With PBEsol, we obtain for trigonal Mg₂O₃Zn (space group P3̄m1) (-1% biaxial strain in the (0001) plane) (remark: without LO-TO splitting) a highest zone-center phonon of 587 cm⁻¹.

With rigid-ion Morse (force field), we obtain for tetragonal GeO₄Zr (space group P4̄m2) (remark: without LO-TO splitting) a highest zone-center phonon of 1000 cm⁻¹. In the lab, GeO4Zr (I41/a) shows a highest zone-centre phonon of 802 cm⁻¹ (powder, Raman spectroscopy).

Calculations on tetragonal Cd₇S₅Se₂ (space group I4̄m2) with Stillinger-Weber (force field) (remark: without LO-TO splitting) yield a highest zone-center phonon of 380 cm⁻¹.

Calculations on trigonal HfMo₂N₃ (space group P3̄m1) with SevenNet-l3i5 (machine-learned potential) (remark: without LO-TO splitting) yield a highest zone-center phonon of 540 cm⁻¹.

With PBE, we obtain for HfVSi (space group F-43m) (remark: without LO-TO splitting) a highest zone-center phonon of 235 cm⁻¹.

Calculations on YSc2N3 (space group Immm) (at 8 GPa) with r2SCAN (remark: without LO-TO splitting) yield a highest zone-center phonon of 582 cm⁻¹.

Calculations on GaAlP2 (space group P-4m2) (+1.5% biaxial strain in the (001) plane, other dimensions held) with GFN1-xTB (tight binding) (remark: without LO-TO splitting) yield a highest zone-center phonon of 376 cm⁻¹.

Calculations on orthorhombic ordered W₀.₅Mo₀.₅ (space group Cmme) (+1.6% biaxial strain in the (001) plane) with SevenNet-0 (machine-learned potential) (remark: without LO-TO splitting) yield a highest zone-center phonon of 154 cm⁻¹.

Calculations on orthorhombic ordered Cd₀.₈₇₅Hg₀.₁₂₅Se₀.₇₅Te₀.₂₅ (space group Amm2) with PET-OMAD-S (machine-learned potential) (remark: without LO-TO splitting) yield a highest zone-center phonon of 187 cm⁻¹.

Calculations on O3-NaCoO2 (space group R-3m) with MACE-MPA-0+D3(BJ) (machine-learned potential) (remark: without LO-TO splitting) yield a highest zone-center phonon of 459 cm⁻¹. In experiments on it, the highest zone-centre phonon is 586 cm⁻¹ (powder, Raman scattering).

Calculations on rhombohedral MgN₂Sn (space group R3m) (on the lattice of MgGeN2) with PET-OMAD-S (machine-learned potential) (remark: without LO-TO splitting) yield a highest zone-center phonon of 773 cm⁻¹.

Calculations on tetragonal CGeSi₂ (space group P4̄m2) (+1% biaxial strain in the (001) plane) with PBE (remark: without LO-TO splitting) yield a highest zone-center phonon of 598 cm⁻¹.

With Stillinger-Weber (force field), we obtain for tetragonal ordered CdTe₀.₅S₀.₅ (space group P4̄m2) (remark: without LO-TO splitting) a highest zone-center phonon of 362 cm⁻¹.

With PBE, we obtain for rhombohedral AlBiGaO₆Sc (space group R3) (remark: without LO-TO splitting) a highest zone-center phonon of 659 cm⁻¹.

Calculations on cubic GaP (space group Pa3̄) (on the lattice of GaAs) with PET-OMAD-S (machine-learned potential) (remark: without LO-TO splitting) yield a highest zone-center phonon of 321 cm⁻¹. Measurements on unstrained GaP (zinc blende, F-43m) find a highest zone-centre phonon of 367.3 cm⁻¹ (300 K, Raman scattering).

Calculations on LuFePt (space group Imma) with PET-OMat-S (machine-learned potential) (remark: without LO-TO splitting) yield a highest zone-center phonon of 271 cm⁻¹.

Calculations on cubic Fe₇Mo (space group Im3̄m) with MACE-MPA-0 (machine-learned potential) (remark: without LO-TO splitting) yield a highest zone-center phonon of 256 cm⁻¹.

With SevenNet-l3i5 (machine-learned potential), we obtain for Al3Nb3N8 (space group Pm) (remark: without LO-TO splitting) a highest zone-center phonon of 878 cm⁻¹.

Calculations on tetragonal ordered Cd₀.₅Zn₀.₅O (space group P4̄m2) (on the lattice of MgZnO2) with optB88-vdW (remark: without LO-TO splitting) yield a highest zone-center phonon of 609 cm⁻¹.

With PBEsol, we obtain for rhombohedral ordered NaCl₀.₈Br₀.₂ (space group R3̄m) (-2.25% biaxial strain in the (0001) plane) (remark: without LO-TO splitting) a highest zone-center phonon of 255 cm⁻¹.

Calculations on GaScAlN3 (space group I4mm) with PET-OMat-S (machine-learned potential) (remark: without LO-TO splitting) yield a highest zone-center phonon of 698 cm⁻¹.

With LDA, we obtain for monoclinic PbSSeSn (space group Pm) (remark: without LO-TO splitting) a highest zone-center phonon of 252 cm⁻¹.

Calculations on rock-salt ZnO (space group Fm-3m) with r2SCAN+D3(BJ)-ATM (remark: without LO-TO splitting) yield a highest zone-center phonon of 248 cm⁻¹. As measured, ZnO (P63mc) has a highest zone-centre phonon of 551.7 cm⁻¹ (single crystal, 10 K, inelastic neutron scattering).

With Stillinger-Weber (force field), we obtain for Hg2STe (space group R3m) (on the lattice of Cd2STe) (remark: without LO-TO splitting) a highest zone-center phonon of 327 cm⁻¹.

With SCAN, we obtain for cubic AlSb (space group F4̄3m) (remark: without LO-TO splitting) a highest zone-center phonon of 320 cm⁻¹. Experimentally, AlSb (F-43m) has a highest zone-centre phonon of 319 cm⁻¹ (infrared reststrahlen reflectivity).

Calculations on rhombohedral ordered AlP₀.₂₅As₀.₇₅ (space group R3m) with GFN1-xTB (tight binding) (remark: without LO-TO splitting) yield a highest zone-center phonon of 415 cm⁻¹.

With LDA, we obtain for trigonal Cd₂IP (space group P3m1) (+3% uniaxial strain along [11-20]) (remark: without LO-TO splitting) a highest zone-center phonon of 309 cm⁻¹.

With r2SCAN, we obtain for L12 NbRu₃ (-1.6% biaxial strain in the (001) plane) (remark: without LO-TO splitting) a highest zone-center phonon of 213 cm⁻¹.

Calculations on rhombohedral N₂SiZn (space group R3m) (-1.2% biaxial strain in the (0001) plane) with PBEsol (remark: without LO-TO splitting) yield a highest zone-center phonon of 1014 cm⁻¹.

Calculations on Hf2Zr3S10 (space group I4/mmm) with MACE-MPA-0 (machine-learned potential) (remark: without LO-TO splitting) yield a highest zone-center phonon of 289 cm⁻¹.

Calculations on tetragonal NbNiRuSi₂ (space group I4̄m2) with PET-OMat-S (machine-learned potential) (remark: without LO-TO splitting) yield a highest zone-center phonon of 516 cm⁻¹.

Calculations on tetragonal ordered AgCl₀.₈Br₀.₂ (space group I4/mmm) with PBEsol (remark: without LO-TO splitting) yield a highest zone-center phonon of 193 cm⁻¹.